formula; space group; case; theory; remark; result; lab value
CuAg3Al3; R3m; -; v2-sregTM; -; N(E) within ~0.2 eV of E_F 0.310 states/eV per atom; -
ZrRuSi; Pnma; -; BEEF-vdW; -; average volume per atom 16.3 Å³ per atom; ZrRuSi (P-62m): volume = 15.78 Å³/atom (diffraction)
Hf4Al3; P6/mmm; -; DFT (r2SCAN); -; "a-axis length 5.325 Å; lattice constant c 5.404 Å; theoretical density 9.946 g/cm³; average nearest-neighbor distance 2.761 Å; minimum first-shell distance around Hf 2.596 Å; maximum distance from Hf to its first-shell neighbors 3.337 Å"; a = 5.334, c = 5.429 Å (powder), density = 9.844 g/cm³ (X-ray)
Bi2InS4I; C2/m; -; DFT (r2SCAN); -; electron band mass 0.37 mₑ; -
CrPt2Sn; Fm-3m; -; MACE-MPA-0 (machine-learned potential); not the ground state; "elastic modulus C11 116.8 GPa; elastic modulus C12 167.5 GPa; elastic modulus C44 53.63 GPa"; -
gamma-MnSe; -; -; PBEsol+SOC; not the ground state; "largest single-site spin moment (m_max) 4.385 μ_B; magnitude of the largest atomic orbital magnetic moment 0.009 μ_B"; -
GeSiO4; I4_1md; (001) biaxial strain, ε = +3%; r²SCAN+D3(BJ)-ATM; -; computed bandgap 3.71 eV; -
octafluoronaphthalene (C10F8); -; under 1.5 GPa pressure; r²SCAN+D3(BJ); -; "maximum distance from C to its first-shell neighbors 1.432 Å; volumetric change -9.211 %"; -
Ca8Co; Fm-3m; -; DFT-LDA; -; "polycrystalline longitudinal sound velocity 4.286 km/s; aggregate shear-wave velocity V_S 2.371 km/s; Debye temperature from elastic constants 243.6 K"; -
Mg2CuAl; P63/mmc; -; EAM (force field); -; "elastic modulus C44 22.08 GPa; VRH Poisson's ratio 0.403; polycrystalline longitudinal sound velocity 5.065 km/s; aggregate shear-wave velocity V_S 2.038 km/s; Debye temperature from elastic constants 256.4 K"; -
MgV2S4; Fd-3m; parallel magnetic moments; DFT (PBEsol); -; "largest single-site spin moment (m_max) 1.833 μ_B; N(E) within ~0.4 eV of E_F 0.763 states/eV per atom; spin polarization around the Fermi energy 95.89 %"; -
In4AlSb2As3; R3m; -; DFT-LDA; -; E_f -0.17 eV/atom; -
InB4PSb4; I-4; -; mBJ; -; computed E_g (direct) 1.482 eV; -
Hf6Bi2As; P-62m; on the lattice of Hf6Sb2As; MS-B86bl; -; N(E) within ~0.2 eV of E_F 0.670 states/eV per atom; -
IrIn2; Fm-3m; -; BEEF-vdW; -; average volume per atom 22.4 Å³ per atom; -
ZrPd6Bi; P4/mmm; -; BEEF-vdW; doubtful; N(E) within ~0.2 eV of E_F 0.501 states/eV per atom; -
Ni6Al5Pb; Cmmm; -; MACE-MPA-0 (machine-learned potential); -; "isotropic shear modulus μ (Hill approximation) 39.23 GPa; Young's modulus (Voigt–Reuss–Hill average) 107.8 GPa; VRH Poisson's ratio 0.374; polycrystalline longitudinal sound velocity 5.129 km/s; aggregate shear-wave velocity V_S 2.303 km/s; Debye temperature from elastic constants 329.0 K"; -
post-perovskite MgSiO3; -; uniaxial strain ε = +2.4% along [100]; hybrid DFT (HSE06); -; electron band mass 0.38 mₑ; -
Mg4CdHgS6; P1; -; hybrid DFT (HSE06); -; computed E_g (direct) 3.163 eV; -
Ga2In2P3As; I-4m2; -; DFT (r2SCAN); -; average volume per atom 23.6 Å³ per atom; -
In4NPAs2; P-4m2; -; DFT (PBEsol); -; "isotropic shear modulus μ (Hill approximation) 29.12 GPa; Young's modulus (Voigt–Reuss–Hill average) 76.78 GPa; elastic modulus C11 118.7 GPa; elastic modulus C12 39.49 GPa; elastic modulus C13 56.89 GPa; elastic modulus C33 91.15 GPa"; -
SrTiIrGa; F-43m; -; SCAN; -; E_f -0.22 eV/atom; -
NbAs; I4_1md; -; MACE-MPA-0 (machine-learned potential); -; average volume per atom 17.5 Å³ per atom; volume = 17.39 Å³/atom (diffraction)
Na2Ba2UO2S4; P-1; (001) biaxial strain, ε = +1.5%; DD-r²SCANH; -; computed bandgap 3.18 eV; -
TiMo2Al2; P4/mbm; -; hybrid DFT (HSE06); -; "N(E) within ~0.2 eV of E_F 0.148 states/eV per atom; isotropic shear modulus μ (Hill approximation) 126.5 GPa; Young's modulus (Voigt–Reuss–Hill average) 308.6 GPa; elastic modulus C11 339.3 GPa; elastic modulus C12 109.9 GPa; elastic modulus C13 101.0 GPa"; -
SrAg2Pb2; P4/nmm; -; DFT (r2SCAN); -; E_f -0.27 eV/atom; -
Cu8Si; I4/mmm; -; PET-OMAD-S (machine-learned potential); -; average volume per atom 11.4 Å³ per atom; -
Y2Pd6In; P-3m1; -; DFT (PBEsol); -; E_f -0.71 eV/atom; -
SnPtSe4; Imma; -; HSE12s; -; computed E_g (direct) 1.067 eV; -
Fe5Ge2; Ibam; -1% biaxial strain in the (001) plane; DFT (r2SCAN); doubtful: it relaxed to a cell whose proportions differ from the given one's by over 8%; net magnetization 1.83 μB per atom; -
SnHg3Se4; I-42m; uniaxial strain ε = +2% along [100]; hybrid DFT (HSE06); -; computed bandgap 0.74 eV; -
SbAs5S3Se6; Cm; uniaxial strain ε = +3% along [100]; rev-vdW-DF2; doubtful: the gap is so narrow that the bands may be crossed or inverted; computed bandgap 0.14 eV; -